crystal	symmetry	case	measured	method	remark	result
CaRuO₃	P6₃22, no. 182	-	CaRuO3 (Pnma): volume 11.29 Å³/atom (diffraction)	r2SCAN	-	volume 13 Å³/atom
In₃GaAl₂As₅P	Cm, no. 8	-	-	SCAN+rVV10	-	hole mass (harmonic mean over directions) 0.146 m_e
Y₃Cu₄Si₂	C2/m, no. 12	-	-	r2SCAN+SOC	-	volume 18 Å³/atom
BaPtGa₃	I4mm, no. 107	-	-	TPSS	-	density of states within about 0.4 eV of the Fermi level 0.495 states/eV per atom
1T-Ta₂CS₂	P3̄m1, no. 164	-	-	rVV10	-	volume 16 Å³/atom
Rb₂TeO₂F₄	-	(110)-oriented slab, ~10 Å thick ({10-10} of the parent hexagonal lattice), outermost Rb replaced by Tl	-	HISS	-	electron affinity 2.6 eV
SrCoO₂Br	Cmcm, no. 63	neutral Liᵢ center, calculated in a cell of 30 atoms	-	vdW-DF-cx	-	density of states within about 0.4 eV of the Fermi level 0.502 states/eV per atom; spin polarisation near the Fermi level -97.11 %; net spin moment of the cell 10.99 μB; largest spin moment on one atom 1.548 μB
TiRu₂NiSi₂	P4mm, no. 99	-	-	PET-OMat-S (machine-learned potential)	-	volume 13 Å³/atom
MgZnCd₄S₂Se₄	Cm, no. 8	-	-	r2SCAN	-	electron effective mass 0.14 m_e
BaAgGaGe₂(100) slab	I4̄m2, no. 119	t_film = 4.6 Å	-	r2SCAN	-	computed band gap 0.0 eV
Nb₂Cu₃Si	P6₃/mmc, no. 194	Ta_Nb center, substitution level 1/12	-	PBEsol	-	substitution energy 0.1 eV
Ti5Nb2	C2/c	-	-	PBEsol	without LO-TO splitting	highest zone-center phonon 276 cm-1
InGaAs₂	Pmm2, no. 25	Cd_In center (site 1 of 2), substitution level 1/6	-	LDA	doubtful: it includes the strain energy of another functional's geometry	substitution energy 0.8 eV
BeCN₂(110) slab	I4̄2d, no. 122	t_film = 13.6 Å	-	r2SCAN	-	ionization potential 6.8 eV
Bi₃Sb₉Se₁₀Cl₂Te₆	P1, no. 1	mid pair	-	r2SCAN+D3(BJ)	-	shortest distance between the two Cl atoms 4.057 Å
CdSn₂Te₃(100) slab	I4/mmm, no. 139	t_film = 4.4 Å	-	WC	doubtful: it includes the strain energy of another functional's geometry	surface energy 0.3 J/m2
YNb₂Pd₉	I4/mmm, no. 139	-	-	rMS-RPBEl	-	density of states within about 0.4 eV of the Fermi level 0.449 states/eV per atom
TiMo₂Al(110) slab	F4̄3m, no. 216	t_film = 8.8 Å	-	r2SCAN+rVV10	-	work function 4.6 eV
CaBiBS₄	C2/m, no. 12	free-standing 2D crystal, thickness of 2 layers	-	LDA	-	electron effective mass 0.37 m_e
InSe3	P1	sheet, 2 layers	-	mTASK	doubtful	ionization potential 5.1 eV
ZrTiN	Pmmn, no. 59	-	-	r2SCAN+SOC	-	formation energy -1.4 eV/atom
L12 Pt₃In(111) slab	Pm3̄m, no. 221	t_film = 4.6 Å	-	PET-MAD-S 1.6 (machine-learned potential)	-	surface energy 1.5 J/m2
YSc2Sb3	-	(100) film, about 8 Å thick ({110} on the underlying cubic axes), with Lu for the outermost Y	-	HSE06	-	work function 4.1 eV
CaMgIn(001) slab	Pnma, no. 62	t_film = 17.5 Å	-	PBEsol	-	surface energy 0.9 J/m2
CrFe₂Pd₈(001) slab	C2/m, no. 12	t_film = 11.6 Å	-	r2SCAN	not the ground state	mean distance to the nearest neighbour 2.595 Å; distance between the film's outermost nuclei 11.02 Å; shortest distance between two atoms 2.458 Å
LaVO4	I41/a	(001) surface, 5.9 Å film	bulk LaVO4 (monoclinic monazite, P21/c): band gap 3.5 eV (powder)	HSE06	-	computed band gap 5.0 eV
Mn5Ir	P-62m	-	-	MACE-MPA-0 (machine-learned potential)	without LO-TO splitting	highest zone-center phonon 211 cm-1
TaMo₄Se₁₀	P1, no. 1	-	-	PBEsol	-	density of states within about 0.4 eV of the Fermi level 0.362 states/eV per atom
In2Ga2Se3Te	-	neutral Se vacancy (site 3 of 3) in a sheet, 32-atom cell	-	PBEsol	doubtful	electron affinity 4.4 eV
BaSrMgAs2	Cmc21	(100) surface, 9.0 Å film	-	HSE06	-	surface energy 0.8 J/m2
Au3In2Sb	C2/m	neutral H interstitial, 36-atom cell	-	rev-vdW-DF2	doubtful	density of states within about 0.4 eV of the Fermi level 0.375 states/eV per atom
LaAu₄Ag₂	I4/mmm, no. 139	-	-	SevenNet-0 (machine-learned potential)	-	formation energy -0.5 eV/atom